Ca2ThSi8O20 (I422): calculated and measured properties

Volume: calculated: DFT-r2SCAN 13.56 Å³/atom | experiment: 13.45 Å³/atom (diffraction)
Density: calculated: DFT-r2SCAN 3.38 g/cm³ | experiment: 3.36 g/cm³ (ekanite, single crystal, calculated from X-ray cell)